Compound & Space group & Case & Functional & Remark & Result & experimental value \\
\hline
Mn3Fe4 & R-3m & (0001) surface, 5.6 Å film & r2SCAN & doubtful: it includes the strain energy of another functional's geometry & E$_{surf}$ 3.17 J/m² & - \\
CoGeNiSi & Pmc2$_1$ & - & r2SCAN & - & a-axis lattice constant 3.259 angstrom; cell length b 5.843 angstrom; c-axis lattice parameter 5.197 angstrom; mass density 7.328 g/cm³; average nearest-neighbour interatomic distance 2.285 angstrom; smallest interatomic separation 2.273 angstrom & - \\
LaNiZn(10$\bar{1}$0) & P$\bar{6}$2m & 12.3 Å thick film & PBEsol & - & E$_{surf}$ 1.30 J/m² & - \\
BN$_2$Na$_3$ & P2$_1$/c & - & PBE & - & a-axis lattice constant 5.734 angstrom; cell length b 7.999 angstrom; c-axis lattice parameter 7.913 angstrom; β (conventional cell) 111.3 deg & a = 5.724, b = 7.944, c = 7.893 Å (X-ray powder diffraction, on the paper's own axes) \\
Ge$_2$Rh$_2$Sr & I4/mmm & - & PBE & - & a-axis lattice constant 4.234 angstrom; c-axis lattice parameter 10.90 angstrom; mass density 7.456 g/cm³; average nearest-neighbour interatomic distance 2.644 angstrom; smallest interatomic separation 2.474 angstrom & a = 4.193, c = 10.724 Å (powder XRD) \\
Sc2Nb2Al3GaSb4 & Cm & - & MACE-MPA-0 (machine-learned potential) & - & E$_f$ -0.27 eV per atom & - \\
TaW(100) & Cmmm & 9.7 Å thick film & vdW-DF & - & density of states within about 0.2 eV of the Fermi energy 1.252 states/eV per atom & - \\
Al$_5$Cu(001) & P2/m & 20.0 Å thick film & PBE & - & density of states within about 0.2 eV of the Fermi energy 0.373 states/eV per atom & - \\
AgAuK$_4$Sb$_2$ & C2/m & - & PBE & - & mean atomic volume 35.0 Å3/atom & - \\
Pt2GeSi & Pm & neutral Si interstitial, 32-atom cell & PBEsol & - & density of states within about 0.4 eV of the Fermi energy 0.315 states/eV per atom & - \\
AsGa$_6$P$_5$ & P3m1 & Ge on the P site (site 5 of 5), doped with 20% germanium & r2SCAN & - & calculated electronic gap between occupied and empty levels 0.000 eV & - \\
Ni3Sn4 & C2/m & (110) surface, 7.8 Å film & PBEsol & - & WF 4.52 eV & - \\
P$_2$Sb & P2$_1$/m & two-dimensional (2D) nanosheet, 2 ML & PBE+D3(BJ) & - & WF 4.14 eV & - \\
ordered Mg$_{0.5}$Zn$_{0.5}$Se & P$\bar{4}$m2 & In on the Mg site, substitution level 1/8 & PBE & - & energy of substitution 2.41 eV & - \\
ordered Sn$_{0.5}$Si$_{0.5}$P & - & two-dimensional (2D) nanosheet & PBEsol & doubtful & IP 5.50 eV & - \\
Sb2S3 & C2/m & - & GLLB-SC & - & hole eff. mass (directional harmonic avg.) 0.592 mₑ & - \\